Crystal & Symmetry & Case & Functional & Remark & Result & experiment \\
\hline
trigonal Na2LiClBr2 & P3m1 & -1% equibiaxial strain in (0001) & GW (G₀W₀@LDA) & - & theoretical smallest direct gap 6.581 eV & - \\
WSSe & - & isolated sheet & DFT-HSE06 & doubtful & ionization energy 5.46 eV & - \\
CeCu2Ge2 & I4/mmm & - & DFT-r2SCAN & - & net moment 0.18 μB/atom & - \\
rhombohedral Ba2LaTaO6 (barium lanthanum tantalum oxide) & R-3 & - & DFT-PBE & doubtful & hole mass (harmonic mean over directions) 2.566 m_e & - \\
MgTiO3 & Pm-3m & - & DFT-PBEsol & - & bulk modulus 193 GPa & MgTiO3 (R-3): bulk modulus 161 GPa (single crystal, high-pressure single-crystal X-ray diffraction) \\
orthorhombic Cu2InGaO4 (copper indium gallium oxide) & Pnnm & +2% equibiaxial strain in (100) & PBE0 & - & theoretical smallest direct gap 2.386 eV & - \\
RuNiAl2 & Cmmm & +3% uniaxial strain along [100] & DFT-PBEsol & - & longest distance from Ni to its first shell of neighbours 2.995 Å; mean transverse strain -0.807 % & - \\
orthorhombic CrMoN2 (chromium molybdenum nitride) & Pmm2 & +1% equibiaxial strain in (001) & DFT-PBEsol & - & density of states within about 0.2 eV of the Fermi level 0.665 states/eV per atom; mean Fermi velocity 3.370 10⁵ m/s & - \\
Sc2Ti2Se7 & C2/m & - & MACE-MPA-0 (machine-learned potential) & - & shear modulus (Hill average) 14.63 GPa; Young's modulus (Hill average) 37.86 GPa; Poisson's ratio (Hill average) 0.294; longitudinal speed of sound in a polycrystal 3.570 km/s; transverse speed of sound in a polycrystal 1.928 km/s; elastic Debye temperature 210.2 K & - \\
YbH2 & Pnma & -2% uniaxial strain along [100] & DFT-PBEsol & 4f levels left out & energy relative to the unstrained cell 0.909 meV/atom & - \\
Nb & Fm-3m & - & DFT-PBEsol & - & volume 18.2 Å³/atom & Nb (Im-3m): volume 17.98 Å³/atom (diffraction) \\
cubic zinc indium selenide (ZnIn2Se4) & Fd-3m & - & MACE-MPA-0 (machine-learned potential) & - & energy relative to the I-4 structure 56.81 meV/atom & - \\
tetragonal CePd2Ga2 intermetallic & P4/nmm & - & DFT-PBEsol & - & net moment 0.14 μB/atom & - \\
Ga3AlSb4 & Cm & Cm order with 46% unlike pairs & DFT-r2SCAN & doubtful: it includes the strain energy of another functional's geometry & energy relative to the Pm order 0.155 meV/atom & - \\
rhombohedral GaAlS3 (gallium aluminum sulfide) & R-3 & - & DFT-PBEsol & - & lowest optical phonon at the zone centre (negative if imaginary) 85.63 cm⁻¹ & - \\
tetragonal Zn4ZrP2Sb2 & P4/mmm & - & DFT (LDA) & - & energy of formation -0.12 eV/atom & - \\
orthorhombic bismuth phosphate (BiPO4) & Cmcm & +2.25% (010) biaxial strain, out-of-plane dimension fixed & HSE06@PBE & - & theoretical smallest direct gap 5.513 eV & - \\
tetragonal Be12Pt intermetallic & I4/mmm & +2.25% uniaxial deformation along [001], cell otherwise fixed & DFT-PBE & - & lowest optical phonon at the zone centre (negative if imaginary) 86.63 cm⁻¹ & - \\
anatase titanium dioxide & - & -1% equibiaxial strain in (110) & Buckingham (force field) & - & volume 11.2 Å³/atom & unstrained TiO2 (I41/amd): volume 11.37 Å³/atom (298 K, diffraction) \\
Fe6PtNi & P4/mmm & -2% biaxial strain in the (001) plane & DFT-PBEsol & - & density of states within about 0.2 eV of the Fermi level 1.024 states/eV per atom; spin polarisation near the Fermi level -52.91 %; largest spin moment on one atom 2.636 μB & - \\
PbZrO3 & P4mm & -0.75% biaxial strain in the (001) plane & DFT-PBE & - & volume 14.9 Å³/atom & unstrained PbZrO3 (Pbam): volume 14.27 Å³/atom (100 K, diffraction) \\
NbMoN2 & P-6m2 & - & DFT-PBEsol & without LO-TO splitting & top optical phonon 643 cm-1 & - \\
rhombohedral NiBi2SnO6 (nickel bismuth tin oxide) & R3 & - & DFT-PBEsol & - & lattice constant a 5.670 Å; lattice constant c 13.93 Å; density 8.878 g/cm³; mean distance to the nearest neighbour 2.099 Å & - \\
B4N3Sb & Pmm2 & - & vdW-DF-cx & - & density of states within about 0.2 eV of the Fermi level 0.292 states/eV per atom & - \\
pyrochlore lutetium hafnate & Fd-3m & - & SevenNet-0 (machine-learned potential) & - & lowest optical phonon at the zone centre (negative if imaginary) -50.70 cm⁻¹ & - \\
rhombohedral Hf2CN & R-3m & - & revTPSS & - & density of states within about 0.2 eV of the Fermi level 0.221 states/eV per atom; mean Fermi velocity 9.110 10⁵ m/s & - \\
hexagonal TmLa2Mn9Ga6 intermetallic & P6/mmm & - & DFT-PBE & - & volume 17.2 Å³/atom & - \\
rhombohedral Sb & R-3m & +2% biaxial strain in the (0001) plane, other dimensions held & PBE+D3(BJ) & - & energy relative to the unstrained cell 9.612 meV/atom; mean in-plane stress, positive in tension 2.447 GPa & - \\
monoclinic LaCuS2 (lanthanum copper sulfide) & P2_1/c & uniaxial strain ∥ [010]: -1% & DFT-PBEsol & - & volume 19.8 Å³/atom & unstrained LaCuS2 (P21/c): volume 20.70 Å³/atom (diffraction) \\
tetragonal WTcO6 (tungsten technetium oxide) & P4/mmm & - & PET-OMat-S (machine-learned potential) & - & elastic constant C44 72.43 GPa & - \\
tetragonal Pb3ZrTi2O9 (lead zirconium titanium oxide) & P4mm & - & optB88-vdW & - & hole mass (harmonic mean over directions) 0.518 m_e & - \\
silicon-II & - & - & SCC-DFTB (tight binding) & - & bulk modulus 147 GPa & Si (cubic diamond, Fd-3m): bulk modulus 98 GPa (298 K) \\